First-principles data

TaVSi₄ (Cm, monoclinic) by PET-MAD-S 1.6 (machine-learned potential) -> lowest Γ-point phonon frequency excluding acoustic modes (imaginary reported as negative) 132.5 cm⁻¹
In₂Ga₃P₂Sb₃ (R3m, rhombohedral) by PET-OMAD-S (machine-learned potential) -> stiffness matrix element C44 22.30 GPa, Poisson's ratio (Voigt–Reuss–Hill average) 0.294, empirically estimated Vickers hardness 3.779 GPa, longitudinal acoustic velocity (polycrystalline average) 4.027 km/s, isotropic aggregate VS 2.176 km/s, Debye temperature from elastic wave velocities 240.4 K
TiTa₂SiC₄ (P3m1, trigonal) by PBEsol+DMFT -> maximum dynamically screened moment of a d shell in the paramagnetic state 0.043 μB, maximum equal-time d-shell moment 1.460 μB, quasiparticle mass enhancement factor m*/mb 1.013
SbP5 (Cm) by HSE06+D3(BJ) -> computed direct gap Eg,dir 0.832 eV
Ba₃SrNb₂O₉ (P3̄m1, trigonal) by G0W0+BSE -> ground-state direct-exciton binding energy 0.733 eV, photon energy of the first optically allowed exciton resonance 4.521 eV, index of refraction at 589 nm (excitons included) 2.133
WAl (I4₁/amd, tetragonal) by RPA@r²SCAN (remark: doubtful: it includes the strain energy of another functional's geometry) -> ΔE relative to P4/nmm 69.83 meV atom⁻¹
Ti3Mn2Fe (P4/mmm), +1.5% biaxial strain in the (001) plane by PET-OMat-S (machine-learned potential) (remark: without LO-TO splitting) -> highest optical phonon frequency at Γ 312 cm⁻¹
TiN (P6₃/mmc, hexagonal), initialized in the wurtzite phase by MACE-MPA-0 (machine-learned potential) -> V/N 11.0 Å3/atom [measured: TiN (Fm-3m): volume 9.49 Å³/atom (diffraction)]
rhombohedral BaTiO₃, at 5 GPa by HSE06 -> computed bandgap 3.52 eV [measured: BaTiO3 (P4mm) at ambient pressure: band gap 3.1 eV (bulk)]
GeSnO₄ (P2/c, monoclinic) by PBEsol -> Debye temperature from elastic wave velocities 586.5 K
kesterite Ag₂ZnSnS₄ by r²SCAN+SOC -> formation energy per atom -0.52 eV atom⁻¹
Cd₄SSe₂Te (I4̄2m, tetragonal) by PBEsol -> V/N 28.6 Å3/atom
Ti2LiAl3 (Cmmm), on the lattice of Ti2ZnAl3 by LDA -> near-Fermi-level density of states (DOS, window half-width ≈ 0.2 eV) 0.537 states/eV per atom
SnSiO₄ (I4₁/a, tetragonal) by HISS -> computed bandgap 5.12 eV
Zn₂HgSe₂Te (Cm, monoclinic), applied [100]–[010] shear of +0.75% by PBEsol -> lowest Γ-point phonon frequency excluding acoustic modes (imaginary reported as negative) 21.26 cm⁻¹
luzonite-type InGa₃P₄ (P4̄3m, cubic) by r2SCAN -> formation energy per atom -0.46 eV atom⁻¹
Hg₃Sb₂Cl₂ (P1̄, triclinic) by r²SCAN+D3(BJ) -> max. Γ phonon freq. (computed cell) 267.8 cm⁻¹
YCd₂BiO₆ (R3, rhombohedral) by HSE06 -> lowest Γ-point phonon frequency excluding acoustic modes (imaginary reported as negative) 90.79 cm⁻¹
Co₂HfSi₂ (I4/mmm, tetragonal), +1.5% (100) biaxial strain by r2SCAN -> intrinsic resistivity at 300 K 12.9 μΩ·cm
Sc₃Br₂ClI₆ (Cm, monoclinic) by vdW-DF3-opt2 -> energy of mixing ΔE_mix (reference states: ScBrI₂ and ScClI₂, both in space group Cm) 0.089 meV atom⁻¹
HfZrCdAg (P4mm, tetragonal) by PBEsol -> V/N 20.1 Å3/atom
Cu₂Al₂S₃Te (C2, monoclinic), +1.5% (100) biaxial strain by PBEsol -> total energy per atom referenced to zero strain 2.339 meV atom⁻¹, ⟨σ∥⟩ (tension positive) 1.237 GPa
GeSiC (P3m1, trigonal), at 9 GPa by GFN1-xTB (tight binding) -> computed bandgap 0.00 eV
Mg3Zn3S2Se2Te2 (C2) by r2SCAN -> formation energy per atom -1.07 eV atom⁻¹